First-principles data

Li2BiNbO6 (R3) by GGA-PBEsol => atomic volume 11.0 Å3/atom
monoclinic GeSi2O6 (C2, #5), -0.8% uniaxial strain along [001] by rigid-ion Morse (force field) => atomic volume 13.7 Å3/atom
trigonal HgMgSe2 (P3m1, #156) by r²SCAN => atomic volume 27.9 Å3/atom
orthorhombic TaNb3N4 (Pmm2, #25), +4.5% biaxial strain in the (001) plane by GGA-PBE => atomic volume 11.8 Å3/atom
zinc blende aluminium arsenide (F-43m, #216), at 4 GPa by GGA-PBE => atomic volume 22.3 Å3/atom; vs experimental value: AlAs (F-43m) at ambient pressure: volume 22.67 Å³/atom (diffraction)
SrYCoO4 (Cmmm), Amm2 order with 67% unlike pairs by GGA-PBEsol => atomic volume 11.7 Å3/atom
tetragonal BaAl2ZrO6 (P4/mmm, #123) by GGA-PBE => atomic volume 10.8 Å3/atom
HfV2TiO8 (Pm), at 8 GPa by r²SCAN => atomic volume 10.3 Å3/atom
cubic Cd3HgTe4 (P-43m, #215), at 2 GPa by GGA-PBEsol => atomic volume 32.9 Å3/atom
InGaAlP3 (P3m1) by GGA-PBE => atomic volume 22.8 Å3/atom
tetragonal SnPb4Ge5 (I-4, #82) by r²SCAN => atomic volume 31.3 Å3/atom
trigonal iridium ditelluride by LDA => atomic volume 23.5 Å3/atom; vs experimental value: IrTe2 (C2): volume 23.77 Å³/atom (100 K, diffraction)